Computed values

Calculations on AsIn2P (space group P-4m2) ((001) biaxial strain, ε = -1.2%) with GW (G₀W₀@PBE) yield a calculated smallest direct gap of 0.622 eV.
Calculations on ThIr2 (space group Fd-3m) with DFT (r2SCAN) yield a volume of 18.8 Å³ per atom. Experimentally, ThIr2 (Fd-3m) has a volume of 18.73 Å³/atom (diffraction).
With GLLB-SC, we obtain for a sheet of PtSe2 a hole mass (harmonic mean over directions) of 1.531 m_e.
With DFT (PBE), we obtain for α-Si3N4 (space group P31c) (+1.6% biaxial strain in the (11-20) plane) a lattice constant a of 7.884 Å, a lattice constant c of 5.751 Å, a density of 3.050 g/cm³, a mean distance to the nearest neighbour of 1.750 Å, a shortest distance from Si to its first shell of neighbours of 1.744 Å and a longest distance from Si to its first shell of neighbours of 1.778 Å. When unstrained Si3N4 (trigonal, P31c) is measured, the density is 3.17 g/cm³. When unstrained Si3N4 (α, P31c) is measured, a = 7.75, c = 5.62 Å.
Calculations on MgO2Zn (space group Pmc21) (+1% uniaxial strain parallel to [100]) with DFT (r2SCAN) yield an energy relative to the unstrained cell of 0.466 meV/atom and a uniaxial stress, positive in tension of 1.262 GPa.
Calculations on Se4SnZr (space group I-4) ((001) biaxial strain, ε = +1%) with DFT (PBE) yield a hole mass (harmonic mean over directions) of 0.956 m_e, an energy relative to the unstrained cell of -0.005 meV/atom and a mean in-plane stress, positive in tension of 0.071 GPa.
Calculations on L10 FePt (space group P4/mmm) (1.5 GPa) with DFT (PBEsol) yield a lattice constant a of 3.165 Å, a lattice constant c of 2.691 Å, a density of 15.46 g/cm³, a mean distance to the nearest neighbour of 2.611 Å, a shortest distance from Fe to its first shell of neighbours of 2.611 Å and a longest distance from Fe to its first shell of neighbours of 2.691 Å. In experiments on FePt (ordered FePt, P4/mmm) at ambient pressure, a = 2.719, c = 3.722 Å (small tetragonal cell). In experiments on FePt (tetraferroplatinum, tetragonal, P4/mmm) at ambient pressure, the density is 15.16 g/cm³.
With DFT (PBEsol), we obtain for Li2TaNbO6 (space group R3) (+1.5% uniaxial strain along [1-100]) an electron effective mass of 1.03 electron masses.
With GFN1-xTB (tight binding), we obtain for diamond-cubic germanium (space group Fd-3m) a shear modulus (Hill average) of 32.73 GPa, a Young's modulus (Hill average) of 84.84 GPa, an elastic constant C11 of 103.8 GPa, an elastic constant C12 of 52.20 GPa, an elastic constant C44 of 38.36 GPa and a Poisson's ratio (Hill average) of 0.296. When Ge (Fd-3m) is measured, the shear modulus is 53.82 GPa (298 K, quasi-isotropic), the Young's modulus is 131.7 GPa (298 K), the C11 is 128.35 GPa (single crystal, 298 K), the C12 is 48.3 GPa (single crystal, 298 K, adiabatic), the C44 is 66.8 GPa (single crystal, 293 K, high purity) and the Poisson's ratio is 0.28.
Calculations on TaTiN2 (space group P4/mmm) (+1.6% biaxial strain in the (001) plane) with DFT-LDA yield a strain normal to the (001) plane of -0.489 %.
With DFT (PBEsol), we obtain for N3NbTa2 (space group Imm2) (ordered, space group Imm2, 42% unlike pairs) a volume of 10.7 Å³ per atom.
Calculations on C5GeSi4 (space group I-4m2) (+1.2% uniaxial strain parallel to [110]) with DFT (PBEsol) yield a mean transverse strain of -0.304 %.
Calculations on high-temperature clinoenstatite (MgSiO3) (space group C2/c) with SevenNet-l3i5+D3(BJ) (machine-learned potential) yield a formation energy of -2.88 eV per atom. Measurements on MgSiO3 (enstatite (orthorhombic), Pbca) find a formation enthalpy of -1545.6 kJ/mol (298.15 K).
Calculations on Ba2O6PbSn (space group P4/mmm) with DFT (PBEsol) yield a volume of 14.8 Å³ per atom.
Calculations on NbO5Ta (space group Pm) with PW91 yield a volume of 14.3 Å³ per atom.
With DFT (PBEsol), we obtain for CoPd (space group R-3m) ((10-10) biaxial strain, ε = +1.5%) a lattice constant a of 2.633 Å, a lattice constant c of 12.87 Å, a density of 10.52 g/cm³, a mean distance to the nearest neighbour of 2.633 Å, a shortest distance from Co to its first shell of neighbours of 2.633 Å and a longest distance from Co to its first shell of neighbours of 2.687 Å.